Relaxed structures from a DFT study of Ce on Ta's site in SrBi2Ta2O9 (Cmc21)

They can include metastable forms and reference structures, such as a clean host or a free molecule. Learned potentials proposed many of the starting structures, and made any amorphous part.

A periodic cell (Bi36CeO162Sr18Ta35, charge +1), relaxed in r2SCAN with forces of up to 0.11 eV/Å left:
252
Lattice="12.5713 8.3291 0 12.5713 -8.3291 0 0 0 -16.6749" pbc="T T T"
Bi 5.199 1.575 -16.502
Bi 7.558 -1.242 -16.372
Bi 17.617 -1.115 -16.387
Bi 7.651 4.394 -16.393
Bi 20.166 1.592 -16.281
Bi 17.633 4.336 -16.3
O 2.214 0.102 -15.711
O 14.718 -2.638 -15.573
O 10.448 -2.687 -15.524
O 23.022 0.081 -15.526
O 10.476 2.848 -15.526
O 14.716 2.873 -15.549
O 10.905 -5.489 -15.388
O 14.309 -5.372 -15.405
O 10.907 0.056 -15.401
O 14.305 0.073 -15.371
O 10.908 5.605 -15.406
O 14.308 5.619 -15.381
O 6.281 3.021 -15.264
O 18.909 -2.632 -15.167
O 6.338 0.138 -15.195
O 6.319 -2.653 -15.117
O 18.891 0.113 -15.126
O 18.868 2.874 -15.091
O 8.657 4.575 -14.177
O 12.548 -7.218 -14.074
O 12.57 -1.645 -14.08
O 16.565 -1.079 -14.097
O 8.649 -0.925 -14.133
O 21.214 1.786 -14.134
O 12.593 3.911 -14.1
O 16.542 4.54 -14.094
Ta 10.515 -6.939 -13.997
Sr 12.592 -4.167 -13.953
Ta 10.518 -1.385 -14.013
Ta 14.709 -1.387 -14.006
Ce 2.333 1.409 -13.977
Sr 12.592 1.39 -13.98
Ta 10.493 4.17 -14.018
Ta 14.688 4.162 -13.997
Sr 12.605 6.929 -13.968
Bi 17.661 -4.01 -13.884
Bi 7.61 1.03 -13.584
Bi 7.596 -4.391 -13.492
Bi 5.043 -1.646 -13.484
Bi 20.2 -1.564 -13.499
Bi 17.642 1.179 -13.518
O 4.532 1.761 -13.479
O 2.121 -0.333 -12.772
O 5.681 2.366 -12.807
O 14.714 2.631 -12.779
O 10.415 -2.856 -12.745
O 14.71 -2.877 -12.749
O 22.993 -0.095 -12.728
O 10.468 2.695 -12.743
O 10.878 -5.611 -12.605
O 10.883 -0.059 -12.619
O 14.29 -0.085 -12.603
O 10.889 5.489 -12.622
O 14.194 -5.551 -12.488
O 18.92 -2.998 -12.452
O 14.279 5.389 -12.548
O 6.37 -0.226 -12.366
O 6.3 -2.951 -12.301
O 18.894 -0.153 -12.322
O 18.879 2.619 -12.321
O 8.617 0.993 -11.354
O 8.626 -4.597 -11.324
O 3.976 -1.846 -11.266
O 21.205 -1.838 -11.327
O 16.534 0.966 -11.288
O 12.576 1.61 -11.299
O 12.559 7.169 -11.274
Sr 12.559 -6.952 -11.185
Ta 10.49 -4.166 -11.211
Ta 14.72 -4.174 -11.188
O 12.508 -3.874 -11.248
Sr 12.577 -1.383 -11.183
Ta 10.465 1.369 -11.234
Ta 14.681 1.367 -11.229
Sr 12.559 4.125 -11.193
Ta 10.51 6.919 -11.218
Ta 14.701 6.881 -11.191
O 16.524 -4.562 -11.108
Bi 7.545 -1.244 -10.714
Bi 17.577 -1.186 -10.704
Bi 20.148 1.554 -10.73
Bi 17.607 4.295 -10.729
Bi 4.895 1.562 -10.592
Bi 7.645 4.395 -10.643
O 14.634 -2.637 -9.973
O 2.148 0.092 -9.996
O 23.011 0.071 -9.951
O 10.442 2.848 -9.969
O 14.689 2.873 -9.987
O 10.386 -2.688 -9.942
O 10.86 -5.509 -9.817
O 14.229 -5.471 -9.78
O 10.843 0.052 -9.831
O 14.268 0.077 -9.813
O 10.877 5.593 -9.831
O 14.226 5.583 -9.792
O 18.887 -2.658 -9.559
O 6.314 2.85 -9.615
O 6.3 -2.721 -9.53
O 6.252 0.052 -9.519
O 18.866 0.097 -9.531
O 18.87 2.848 -9.53
O 16.524 -1.008 -8.568
O 3.935 1.768 -8.562
O 8.626 4.55 -8.609
O 12.583 -7.215 -8.528
O 12.553 -1.615 -8.508
O 8.604 -0.998 -8.473
O 21.184 1.752 -8.504
O 12.542 3.888 -8.505
O 16.528 4.518 -8.526
Ta 14.617 -6.932 -8.438
Sr 12.561 -4.136 -8.416
Ta 10.457 -1.375 -8.434
Ta 14.667 -1.377 -8.447
Sr 12.564 1.371 -8.417
Ta 23.028 1.399 -8.436
Ta 10.505 4.156 -8.437
Ta 14.686 4.165 -8.445
Sr 12.562 6.931 -8.4
Bi 7.553 -4.331 -7.965
Bi 17.62 -4.309 -7.964
Bi 5.037 -1.565 -7.968
Bi 7.559 1.188 -7.968
Bi 17.612 1.242 -7.962
Bi 20.127 -1.508 -7.943
O 10.461 -2.865 -7.174
O 14.686 -2.882 -7.213
O 2.12 -0.125 -7.226
O 23.036 -0.091 -7.179
O 10.418 2.684 -7.181
O 14.677 2.658 -7.21
O 10.891 -5.621 -7.05
O 14.275 -5.643 -7.026
O 10.869 -0.054 -7.045
O 14.27 -0.073 -7.039
O 10.851 5.483 -7.05
O 14.267 5.463 -7.043
O 6.316 -2.863 -6.766
O 18.864 -2.853 -6.784
O 6.268 -0.094 -6.76
O 18.879 -0.071 -6.768
O 6.31 2.688 -6.805
O 18.85 2.7 -6.759
O 8.633 -4.56 -5.761
O 16.536 -4.533 -5.801
O 3.957 -1.787 -5.768
O 21.194 -1.75 -5.763
O 8.613 0.994 -5.764
O 16.525 1.004 -5.764
Ta 10.482 -4.182 -5.663
Ta 14.681 -4.173 -5.668
O 12.583 -3.922 -5.74
Ta 10.466 1.369 -5.66
Ta 14.674 1.375 -5.682
O 12.565 1.637 -5.742
Ta 10.48 6.934 -5.658
Ta 14.684 6.926 -5.674
O 12.572 7.176 -5.748
Sr 12.58 -6.953 -5.617
Sr 12.565 -1.398 -5.646
Sr 12.574 4.153 -5.634
Bi 7.549 -1.232 -5.217
Bi 17.605 -1.195 -5.184
Bi 5.05 1.568 -5.207
Bi 20.142 1.577 -5.189
Bi 17.615 4.334 -5.197
Bi 7.575 4.353 -5.205
O 2.132 0.12 -4.468
O 10.454 -2.697 -4.404
O 14.706 -2.664 -4.444
O 23.04 0.084 -4.4
O 10.441 2.857 -4.404
O 14.704 2.874 -4.436
O 10.89 -5.495 -4.271
O 14.3 -5.474 -4.265
O 10.866 0.056 -4.272
O 14.261 0.073 -4.276
O 10.88 5.606 -4.278
O 14.281 5.623 -4.271
O 6.315 -2.696 -4.003
O 18.868 -2.676 -4.009
O 6.294 0.09 -4.01
O 18.888 0.103 -3.998
O 6.333 2.875 -4.033
O 18.859 2.863 -3.983
O 12.594 -7.182 -2.975
O 12.571 -1.629 -2.981
O 8.626 -0.998 -2.972
O 16.535 -0.994 -3.012
O 3.979 1.772 -2.994
O 21.215 1.781 -2.992
O 12.581 3.901 -2.995
O 8.635 4.555 -2.998
O 16.529 4.569 -2.988
Ta 10.494 -6.925 -2.88
Sr 12.591 -4.157 -2.867
Ta 10.485 -1.386 -2.887
Ta 14.683 -1.354 -2.916
Ta 2.131 1.389 -2.895
Sr 12.575 1.391 -2.868
Ta 10.486 4.176 -2.889
Ta 14.679 4.162 -2.907
Sr 12.582 6.952 -2.872
Bi 17.638 -4.298 -2.47
Bi 7.606 1.178 -2.504
Bi 7.581 -4.339 -2.406
Bi 5.022 -1.598 -2.437
Bi 20.153 -1.542 -2.446
Bi 17.639 1.259 -2.441
O 14.68 -2.865 -1.692
O 2.151 -0.16 -1.728
O 14.718 2.669 -1.655
O 10.455 -2.865 -1.629
O 23.048 -0.089 -1.634
O 10.483 2.692 -1.626
O 10.899 -5.617 -1.49
O 14.303 -5.634 -1.49
O 10.894 -0.062 -1.501
O 14.291 -0.072 -1.495
O 10.896 5.489 -1.502
O 14.236 5.452 -1.511
O 18.887 -2.861 -1.255
O 6.354 2.677 -1.308
O 6.339 -2.841 -1.217
O 18.9 -0.074 -1.248
O 6.277 -0.043 -1.23
O 18.863 2.707 -1.214
O 16.56 -4.491 -0.283
O 3.972 -1.836 -0.283
O 8.648 -4.549 -0.221
Ta 14.713 -4.136 -0.16
O 12.583 -3.898 -0.218
O 21.221 -1.767 -0.234
O 8.643 0.999 -0.243
O 16.544 0.985 -0.214
O 12.604 1.621 -0.195
Ta 14.7 6.884 -0.154
O 12.593 7.191 -0.197
Sr 12.624 -6.943 -0.062
Ta 10.505 -4.18 -0.108
Sr 12.596 -1.388 -0.094
Ta 10.482 1.365 -0.118
Ta 14.683 1.378 -0.113
Sr 12.583 4.139 -0.085
Ta 10.511 6.936 -0.111

A periodic cell (Bi36CeO162Sr18Ta35, charge -1), relaxed in r2SCAN:
252
Lattice="12.5713 8.3291 0 12.5713 -8.3291 0 0 0 -16.6749" pbc="T T T"
Bi 7.555 -1.233 -16.318
Bi 17.623 -1.219 -16.302
Bi 5.104 1.578 -16.283
Bi 20.136 1.567 -16.281
Bi 17.606 4.327 -16.316
Bi 7.606 4.369 -16.342
O 2.196 0.139 -15.803
O 14.704 -2.621 -15.591
O 14.688 2.881 -15.563
O 10.457 -2.698 -15.522
O 22.965 0.08 -15.535
O 10.44 2.848 -15.52
O 10.889 -5.496 -15.393
O 14.182 -5.353 -15.427
O 10.869 0.054 -15.396
O 14.27 0.085 -15.379
O 10.865 5.602 -15.4
O 14.287 5.63 -15.372
O 6.288 -2.68 -15.114
O 18.904 -2.658 -15.131
O 6.304 0.075 -15.123
O 18.878 0.098 -15.102
O 6.417 2.905 -15.143
O 18.85 2.868 -15.101
O 12.492 -7.273 -14.094
O 12.569 -1.631 -14.094
O 8.624 -1.008 -14.108
O 16.526 -1.004 -14.1
O 4.302 1.832 -14.071
O 21.186 1.795 -14.127
O 12.567 3.915 -14.104
O 16.52 4.549 -14.092
O 8.631 4.566 -14.105
Ta 10.483 -6.946 -13.996
Sr 12.543 -4.137 -13.954
Ta 10.471 -1.379 -14.01
Ta 14.679 -1.38 -14.015
Ce 2.24 1.391 -13.998
Sr 12.571 1.388 -13.982
Ta 10.469 4.169 -14.008
Ta 14.672 4.162 -13.996
Sr 12.573 6.897 -13.949
Bi 17.683 -4.357 -13.565
Bi 7.566 -4.366 -13.515
Bi 5.041 -1.598 -13.513
Bi 20.143 -1.55 -13.514
Bi 7.558 1.188 -13.519
Bi 17.604 1.21 -13.53
O 14.677 -2.868 -12.762
O 2.158 -0.416 -12.819
O 14.698 2.614 -12.803
O 10.441 -2.863 -12.745
O 22.97 -0.095 -12.728
O 10.448 2.688 -12.74
O 10.872 -5.614 -12.606
O 10.872 -0.061 -12.618
O 14.264 -0.084 -12.603
O 10.87 5.483 -12.608
O 14.106 -5.54 -12.487
O 14.262 5.356 -12.531
O 6.307 -2.884 -12.315
O 18.882 -2.844 -12.307
O 6.282 -0.104 -12.321
O 18.875 -0.09 -12.326
O 6.379 2.719 -12.299
O 18.853 2.667 -12.328
O 8.616 -4.57 -11.334
O 16.519 -4.562 -11.343
O 21.195 -1.781 -11.301
O 8.624 0.979 -11.332
O 16.523 0.992 -11.323
O 12.563 1.621 -11.305
O 12.558 7.169 -11.288
Sr 12.534 -6.961 -11.159
Ta 10.472 -4.169 -11.216
Ta 14.68 -4.176 -11.222
O 12.516 -3.86 -11.221
O 3.97 -1.847 -11.238
Sr 12.571 -1.383 -11.194
Ta 10.469 1.367 -11.227
Ta 14.677 1.365 -11.24
Sr 12.543 4.132 -11.175
Ta 10.476 6.92 -11.215
Ta 14.694 6.885 -11.203
Bi 17.613 -1.228 -10.758
Bi 5.067 1.569 -10.753
Bi 7.559 4.343 -10.758
Bi 7.55 -1.23 -10.734
Bi 20.117 1.556 -10.746
Bi 17.598 4.33 -10.738
O 10.375 -2.688 -9.954
O 14.674 -2.648 -9.982
O 2.121 0.104 -10.019
O 23.021 0.074 -9.95
O 10.435 2.848 -9.96
O 14.683 2.869 -9.997
O 10.85 -5.502 -9.824
O 14.278 -5.46 -9.784
O 10.863 0.051 -9.832
O 14.264 0.071 -9.823
O 10.86 5.591 -9.823
O 14.216 5.581 -9.796
O 6.274 0.082 -9.552
O 18.873 0.076 -9.552
O 6.311 -2.707 -9.536
O 18.837 -2.701 -9.545
O 18.848 2.846 -9.536
O 6.315 2.864 -9.544
O 3.957 1.751 -8.565
O 16.513 4.532 -8.553
O 12.571 -7.194 -8.531
O 12.55 -1.638 -8.525
Ta 14.673 -1.382 -8.458
O 8.609 -0.995 -8.531
O 16.518 -1.007 -8.539
Ta 2.107 1.396 -8.46
O 21.186 1.756 -8.527
O 12.553 3.883 -8.504
Ta 14.664 4.163 -8.454
O 8.614 4.545 -8.511
Sr 12.57 -4.158 -8.422
Ta 10.459 -1.382 -8.445
Sr 12.561 1.379 -8.421
Ta 23.033 1.395 -8.439
Ta 10.458 4.163 -8.438
Sr 12.56 6.941 -8.416
Bi 7.537 -4.352 -7.97
Bi 17.609 -4.344 -7.97
Bi 5.027 -1.574 -7.969
Bi 20.111 -1.578 -7.974
Bi 7.544 1.203 -7.964
Bi 17.603 1.198 -7.974
O 2.119 -0.138 -7.252
O 10.445 -2.868 -7.182
O 14.68 -2.886 -7.215
O 23.026 -0.092 -7.18
O 10.431 2.678 -7.179
O 14.681 2.651 -7.215
O 10.876 -5.619 -7.054
O 10.863 -0.064 -7.053
O 10.873 5.486 -7.052
O 14.283 -5.649 -7.037
O 14.249 -0.078 -7.048
O 14.264 5.46 -7.045
O 6.297 -2.881 -6.772
O 18.838 -2.874 -6.771
O 6.263 -0.101 -6.777
O 18.873 -0.1 -6.773
O 6.301 2.679 -6.772
O 18.837 2.677 -6.765
O 8.624 -4.565 -5.768
O 16.524 -4.546 -5.777
O 12.57 -3.931 -5.754
O 3.95 -1.784 -5.779
O 21.191 -1.775 -5.772
O 8.611 0.987 -5.769
O 16.512 0.987 -5.776
O 12.571 7.178 -5.753
Ta 10.47 -4.185 -5.671
Ta 14.674 -4.184 -5.675
Sr 12.561 -1.408 -5.653
Ta 10.461 1.365 -5.667
Ta 14.666 1.364 -5.69
O 12.558 1.63 -5.749
Sr 12.566 4.145 -5.65
Ta 10.467 6.92 -5.671
Ta 14.673 6.927 -5.686
Sr 12.578 -6.956 -5.645
Bi 7.54 -1.219 -5.196
Bi 17.598 -1.219 -5.191
Bi 5.024 1.557 -5.19
Bi 20.11 1.556 -5.19
Bi 7.542 4.332 -5.191
Bi 17.606 4.328 -5.187
O 2.124 0.131 -4.498
O 10.456 -2.704 -4.41
O 14.685 -2.669 -4.448
O 23.031 0.072 -4.406
O 10.431 2.846 -4.404
O 14.685 2.867 -4.445
O 10.879 -5.504 -4.28
O 14.276 -5.481 -4.27
O 10.87 0.048 -4.28
O 14.249 0.065 -4.28
O 10.872 5.599 -4.284
O 14.274 5.622 -4.276
O 6.305 -2.697 -3.996
O 18.84 -2.692 -3.997
O 6.27 0.087 -4.004
O 18.868 0.086 -3.995
O 6.306 2.859 -4.004
O 18.845 2.857 -3.989
O 12.579 -7.191 -2.981
O 12.561 -1.639 -2.973
O 8.619 -1.008 -3.014
O 16.515 -0.998 -3.011
O 3.959 1.754 -3.009
O 21.199 1.76 -2.997
O 12.559 3.892 -3.001
O 16.513 4.538 -2.994
O 8.622 4.55 -3.001
Ta 10.478 -6.933 -2.894
Sr 12.58 -4.162 -2.871
Ta 10.467 -1.388 -2.893
Ta 14.667 -1.368 -2.913
Ta 2.11 1.377 -2.9
Sr 12.563 1.385 -2.871
Ta 10.47 4.172 -2.894
Ta 14.666 4.157 -2.915
Sr 12.564 6.941 -2.88
Bi 7.559 -4.354 -2.399
Bi 17.619 -4.342 -2.41
Bi 5.035 -1.578 -2.411
Bi 20.118 -1.556 -2.422
Bi 7.552 1.201 -2.429
Bi 17.605 1.211 -2.403
O 2.13 -0.202 -1.776
O 14.683 -2.879 -1.694
O 14.685 2.658 -1.666
O 10.41 -2.865 -1.637
O 23.044 -0.09 -1.637
O 10.45 2.689 -1.624
O 10.88 -5.62 -1.504
O 14.298 -5.648 -1.494
O 10.867 -0.065 -1.504
O 14.27 -0.077 -1.496
O 14.216 5.437 -1.514
O 10.879 5.482 -1.505
O 6.312 -2.885 -1.213
O 18.851 -2.863 -1.222
O 6.292 -0.112 -1.227
O 18.872 -0.102 -1.219
O 6.346 2.699 -1.236
O 18.849 2.679 -1.211
O 12.55 -3.877 -0.261
O 3.952 -1.853 -0.27
O 21.203 -1.761 -0.257
O 8.634 -4.565 -0.222
O 16.537 -4.525 -0.216
O 8.624 0.984 -0.227
O 16.52 1.002 -0.219
O 12.566 1.624 -0.196
Ta 14.678 6.882 -0.16
O 12.569 7.178 -0.195
Sr 12.583 -6.951 -0.079
Ta 10.491 -4.182 -0.113
Ta 14.689 -4.145 -0.143
Sr 12.571 -1.382 -0.088
Ta 10.467 1.368 -0.116
Ta 14.674 1.376 -0.117
Sr 12.561 4.141 -0.081
Ta 10.483 6.935 -0.114

A periodic cell (Bi36CeO162Sr18Ta35, atomic moments summing to 0.9 μB), relaxed in r2SCAN with forces of up to 0.13 eV/Å left:
252
Lattice="12.5713 8.3291 0 12.5713 -8.3291 0 0 0 -16.6749" pbc="T T T"
Bi 7.623 4.388 -16.356
Bi 7.536 -1.225 -16.326
Bi 17.608 -1.208 -16.321
Bi 5.135 1.611 -16.339
Bi 20.14 1.568 -16.306
Bi 17.61 4.323 -16.329
O 2.234 0.137 -15.804
O 14.703 -2.625 -15.604
O 14.696 2.884 -15.577
O 14.166 -5.355 -15.455
O 10.451 -2.702 -15.532
O 22.973 0.084 -15.546
O 10.442 2.854 -15.535
O 10.893 -5.498 -15.409
O 10.854 0.058 -15.409
O 14.27 0.089 -15.396
O 10.877 5.606 -15.412
O 14.294 5.632 -15.388
O 6.457 2.905 -15.151
O 6.289 -2.683 -15.122
O 18.865 -2.691 -15.115
O 6.292 0.091 -15.122
O 18.891 0.078 -15.115
O 18.853 2.856 -15.112
O 12.505 -7.282 -14.113
O 12.559 -1.616 -14.125
O 8.623 -1.017 -14.102
O 16.526 -1.008 -14.117
O 21.193 1.786 -14.132
O 4.268 2.052 -14.068
O 12.574 3.916 -14.112
O 8.638 4.585 -14.136
O 16.527 4.55 -14.101
Ta 10.485 -6.941 -14.012
Sr 12.54 -4.126 -13.982
Ta 10.484 -1.381 -14.024
Ta 14.68 -1.369 -14.039
Ce 2.2 1.402 -14.023
Sr 12.57 1.39 -13.999
Ta 10.471 4.17 -14.021
Ta 14.678 4.163 -14.012
Sr 12.582 6.89 -13.962
Bi 7.567 -4.377 -13.531
Bi 17.821 -4.396 -13.516
Bi 5.034 -1.619 -13.517
Bi 20.148 -1.532 -13.539
Bi 7.618 1.122 -13.522
Bi 17.616 1.201 -13.537
O 10.467 -2.864 -12.753
O 14.631 -2.85 -12.786
O 2.191 -0.387 -12.823
O 14.704 2.623 -12.812
O 10.445 2.689 -12.753
O 22.979 -0.09 -12.743
O 10.889 -5.612 -12.624
O 10.88 -0.061 -12.632
O 14.266 -0.074 -12.624
O 14.267 5.368 -12.553
O 10.876 5.484 -12.621
O 14.098 -5.539 -12.514
O 6.309 -2.9 -12.325
O 18.897 -2.866 -12.335
O 6.29 -0.117 -12.323
O 18.884 -0.108 -12.336
O 6.452 2.68 -12.282
O 18.864 2.653 -12.337
O 16.541 -4.497 -11.521
O 8.629 -4.571 -11.347
Ta 14.682 -4.162 -11.261
O 3.973 -1.861 -11.255
O 21.195 -1.776 -11.336
O 8.642 0.949 -11.342
O 16.53 0.985 -11.332
Ta 14.682 1.367 -11.252
O 12.568 1.624 -11.317
O 12.567 7.171 -11.309
Sr 12.547 -6.963 -11.169
Ta 10.48 -4.171 -11.23
O 12.551 -3.867 -11.219
Sr 12.582 -1.383 -11.211
Ta 10.482 1.365 -11.236
Sr 12.549 4.136 -11.191
Ta 10.477 6.92 -11.232
Ta 14.697 6.886 -11.218
Bi 20.126 1.554 -10.751
Bi 7.566 -1.252 -10.739
Bi 17.596 -1.212 -10.735
Bi 5.107 1.528 -10.74
Bi 7.606 4.332 -10.685
Bi 17.603 4.322 -10.74
O 10.39 -2.687 -9.973
O 14.716 -2.651 -10.006
O 2.131 0.095 -10.027
O 23.034 0.074 -9.965
O 10.429 2.853 -9.977
O 14.688 2.869 -10.009
O 10.862 -5.501 -9.84
O 14.366 -5.453 -9.818
O 10.881 0.052 -9.841
O 14.271 0.069 -9.84
O 10.864 5.596 -9.839
O 14.222 5.581 -9.81
O 18.849 -2.692 -9.556
O 6.294 0.076 -9.563
O 18.875 0.086 -9.553
O 6.315 -2.712 -9.541
O 18.86 2.845 -9.541
O 6.33 2.863 -9.54
O 12.597 -7.17 -8.558
O 16.528 -0.999 -8.565
O 3.992 1.718 -8.564
O 16.521 4.529 -8.558
Ta 10.474 -6.931 -8.454
O 12.569 -1.648 -8.547
Ta 10.473 -1.385 -8.459
Ta 14.679 -1.386 -8.472
O 8.621 -1.002 -8.546
Ta 2.135 1.389 -8.473
O 21.199 1.755 -8.54
O 12.552 3.883 -8.522
Ta 14.673 4.166 -8.465
O 8.622 4.542 -8.546
Sr 12.597 -4.172 -8.44
Sr 12.574 1.376 -8.43
Ta 10.483 4.162 -8.447
Sr 12.57 6.954 -8.43
Bi 7.547 -4.346 -7.977
Bi 17.618 -4.348 -7.951
Bi 5.029 -1.575 -7.966
Bi 20.112 -1.557 -7.971
Bi 17.61 1.217 -7.978
Bi 7.568 1.195 -7.942
O 2.126 -0.136 -7.259
O 10.462 -2.869 -7.197
O 14.697 -2.889 -7.233
O 23.052 -0.088 -7.196
O 10.433 2.679 -7.194
O 14.683 2.651 -7.23
O 10.888 -5.617 -7.069
O 14.311 -5.647 -7.057
O 10.876 -0.066 -7.068
O 14.262 -0.081 -7.062
O 10.877 5.488 -7.066
O 14.266 5.46 -7.058
O 6.304 -2.882 -6.777
O 18.847 -2.871 -6.779
O 6.273 -0.107 -6.781
O 18.875 -0.093 -6.78
O 6.319 2.68 -6.764
O 18.847 2.682 -6.772
O 8.633 -4.564 -5.78
O 16.54 -4.537 -5.778
O 12.585 -3.934 -5.769
O 3.956 -1.786 -5.795
O 21.198 -1.765 -5.789
O 8.621 0.983 -5.787
O 16.52 0.991 -5.781
O 12.562 1.632 -5.764
O 12.58 7.179 -5.763
Sr 12.59 -6.952 -5.658
Ta 10.479 -4.185 -5.685
Ta 14.684 -4.182 -5.684
Sr 12.568 -1.41 -5.662
Ta 10.474 1.365 -5.676
Ta 14.673 1.366 -5.7
Sr 12.573 4.148 -5.657
Ta 10.476 6.925 -5.682
Ta 14.678 6.927 -5.695
Bi 7.548 -1.233 -5.2
Bi 17.6 -1.214 -5.197
Bi 5.033 1.556 -5.187
Bi 20.123 1.559 -5.195
Bi 7.554 4.334 -5.191
Bi 17.612 4.323 -5.196
O 14.689 -2.665 -4.463
O 2.136 0.13 -4.505
O 14.69 2.871 -4.46
O 10.463 -2.702 -4.424
O 23.037 0.075 -4.419
O 10.434 2.849 -4.419
O 10.886 -5.504 -4.295
O 14.288 -5.481 -4.286
O 10.875 0.049 -4.293
O 14.25 0.069 -4.292
O 10.877 5.602 -4.298
O 14.281 5.624 -4.287
O 6.309 -2.701 -4.005
O 18.847 -2.687 -4.002
O 6.279 0.085 -4.014
O 18.876 0.087 -4.003
O 6.317 2.863 -4.003
O 18.852 2.856 -3.997
O 12.589 -7.191 -2.993
O 12.562 -1.637 -2.982
O 8.62 -1 -3.02
O 16.52 -0.996 -3.024
O 3.968 1.761 -3.01
O 21.205 1.761 -3.009
O 12.564 3.896 -3.012
O 16.519 4.543 -2.998
O 8.627 4.557 -3.01
Ta 10.484 -6.931 -2.908
Sr 12.583 -4.162 -2.888
Ta 10.47 -1.388 -2.905
Ta 14.672 -1.363 -2.926
Ta 2.118 1.381 -2.911
Sr 12.565 1.387 -2.88
Ta 10.475 4.176 -2.906
Ta 14.671 4.159 -2.926
Sr 12.567 6.943 -2.89
Bi 7.566 -4.348 -2.408
Bi 17.627 -4.328 -2.43
Bi 5.031 -1.583 -2.422
Bi 20.119 -1.544 -2.433
Bi 7.564 1.193 -2.447
Bi 17.61 1.219 -2.422
O 2.134 -0.193 -1.782
O 14.689 -2.878 -1.711
O 14.69 2.658 -1.68
O 10.405 -2.863 -1.65
O 23.051 -0.087 -1.647
O 10.454 2.695 -1.637
O 10.885 -5.618 -1.518
O 14.296 -5.64 -1.513
O 10.867 -0.061 -1.518
O 14.274 -0.074 -1.511
O 14.219 5.44 -1.526
O 10.881 5.488 -1.516
O 6.321 -2.875 -1.22
O 18.857 -2.853 -1.227
O 6.275 -0.088 -1.228
O 18.872 -0.093 -1.231
O 6.352 2.707 -1.243
O 18.851 2.685 -1.223
O 12.55 -3.871 -0.275
O 3.954 -1.865 -0.296
O 8.637 -4.573 -0.234
O 16.538 -4.529 -0.238
Ta 14.694 -4.142 -0.164
O 21.203 -1.758 -0.244
O 8.62 0.994 -0.243
O 16.525 0.991 -0.225
O 12.569 1.624 -0.206
Ta 14.682 6.883 -0.173
O 12.578 7.184 -0.199
Sr 12.584 -6.952 -0.107
Ta 10.494 -4.181 -0.13
Sr 12.572 -1.376 -0.108
Ta 10.463 1.371 -0.131
Ta 14.678 1.38 -0.133
Sr 12.563 4.142 -0.093
Ta 10.488 6.936 -0.123

A periodic cell (Bi16CeO72Sr8Ta15, charge +1), relaxed in HSE06:
112
Lattice="0 0 -11.1166 0 11.1055 -5.5583 12.5713 -2.7764 0" pbc="T T T"
O 10.399 8.413 -15.525
O 1.659 8.42 -15.385
O 6.252 8.526 -15.112
O 12.514 3.937 -14.102
O 8.637 4.603 -14.141
O 3.913 7.336 -14.135
Ta 10.506 4.178 -13.982
Ta 2.069 6.976 -14.018
Sr 0.001 9.717 -13.943
Bi 5.055 4.05 -13.498
Bi 7.577 6.788 -13.459
Bi 5.017 9.524 -13.453
O 10.441 2.696 -12.756
O 2.071 5.436 -12.839
O 10.426 8.248 -12.741
O 1.695 2.671 -12.589
O 10.85 5.502 -12.608
O 1.654 8.183 -12.569
O 6.286 2.616 -12.432
O 6.354 5.413 -12.364
O 6.231 8.163 -12.344
O 8.675 0.966 -11.386
O 12.567 1.657 -11.352
O 3.94 3.855 -11.445
Ta 2.101 4.205 -11.273
O 8.633 6.58 -11.313
O 12.551 7.186 -11.284
O 3.922 9.262 -11.309
Sr 0.032 1.394 -11.158
Ta 10.511 1.374 -11.217
Sr 12.547 4.157 -11.173
Ta 10.487 6.943 -11.197
Ta 2.073 9.685 -11.194
Bi 5.198 1.584 -10.876
Bi 7.593 -1.196 -10.729
Bi 7.653 4.415 -10.744
Bi 4.983 7.193 -10.733
O 2.166 0.099 -10.141
O 10.451 2.845 -9.974
O 2.122 5.69 -10.028
O 1.728 2.96 -9.851
O 10.456 8.415 -9.949
O 10.907 0.061 -9.845
O 10.87 5.603 -9.845
O 1.659 8.384 -9.799
O 6.229 3.074 -9.724
O 6.402 0.209 -9.637
O 6.328 5.702 -9.576
O 6.236 8.462 -9.581
O 8.656 -0.893 -8.583
O 8.654 4.572 -8.611
O 12.51 -1.658 -8.533
O 12.549 3.882 -8.538
O 3.921 7.283 -8.534
Ta 10.545 -1.381 -8.424
Ce 2.304 1.421 -8.406
Sr -0.001 4.164 -8.377
Ta 10.483 4.162 -8.432
Ta 2.068 6.928 -8.439
Sr 12.543 6.933 -8.41
Bi 5.096 4.324 -8.274
Bi 7.657 1.021 -7.955
O 4.496 1.746 -7.977
Bi 7.637 6.753 -7.881
Bi 5.045 9.479 -7.934
O 5.611 2.333 -7.306
O 2.096 -0.316 -7.23
O 10.412 2.679 -7.196
O 2.088 5.442 -7.201
O 10.446 8.229 -7.197
O 10.872 5.478 -7.063
O 1.64 8.23 -7.062
O 10.863 -0.064 -7.049
O 1.598 2.778 -6.932
O 6.381 5.305 -6.892
O 6.392 -0.247 -6.824
O 6.297 8.172 -6.784
O 8.622 0.963 -5.789
O 8.644 6.527 -5.805
O 12.544 7.2 -5.757
O 3.919 9.252 -5.794
O 12.476 1.669 -5.688
Ta 10.511 6.944 -5.65
Ta 2.092 9.677 -5.704
Sr 12.544 -1.377 -5.601
Ta 10.478 1.398 -5.639
O 3.912 3.788 -5.573
Ta 2.121 4.157 -5.622
Sr 12.552 4.15 -5.632
Bi 7.541 -1.194 -5.134
Bi 5.022 7.181 -5.111
Bi 4.895 1.611 -4.983
Bi 7.655 4.418 -5.035
O 2.127 0.115 -4.469
O 10.361 2.875 -4.4
O 2.022 5.699 -4.434
O 10.833 0.048 -4.26
O 10.867 5.618 -4.286
O 1.645 2.859 -4.229
O 6.292 2.914 -4.083
O 6.286 0.105 -3.973
O 6.359 5.738 -4.006
O 0.006 1.116 -2.975
O 3.907 1.779 -3.017
Ta 10.467 -1.371 -2.86
O 8.627 -1.006 -2.912
Ta 2.03 1.391 -2.875
Sr 12.56 1.408 -2.867
Bi 7.605 1.144 -2.418
O 2.108 -0.161 -1.722
O 10.919 -0.077 -1.499
O 6.294 -0.096 -1.204
